First-principles data

Compound  Space group  System  observed  Theory  Formation energy from the elements [eV per atom]
Mg2Mn3Mo5N10  R3m, rhombohedral  -  -  r2SCAN  -0.81
ordered Ta0.25Nb0.75C  Cmmm, orthorhombic  -  -  PBEsol  -0.64
HfW24O50  P3  -  -  r2SCAN  -2.15
Al  I-43m, cubic  non-spin-polarized  -  r2SCAN  0.07
MgTe  P4/nmm, tetragonal  -  MgTe (P63mc): formation enthalpy -208 kJ/mol, or -1.08 eV/atom (powder, tabulated experimental enthalpy)  optB86b-vdW  -0.79
Ir4Ge3As2Se3  P1, triclinic  -  -  r2SCAN+rVV10  -0.52
TaMoB2  Amm2, orthorhombic  -  -  r2SCAN  -0.71
CdSn3GeTe3Se2  P3m1, trigonal  -  -  r2SCANh  -0.32
W15Te6Se10S14  P-6, hexagonal  -  -  HSE06+D3  -0.63
AgO  Pm-3n, cubic  -  Ag2O2 (P21/c): formation enthalpy -24.3 kJ/mol (single crystal, 298 K)  r2SCAN  -0.12
Ge3Te4  R-3m, rhombohedral  -  -  r2SCAN  0.00
Sc2TeSe2  Immm  -  -  r2SCAN+rVV10  -1.76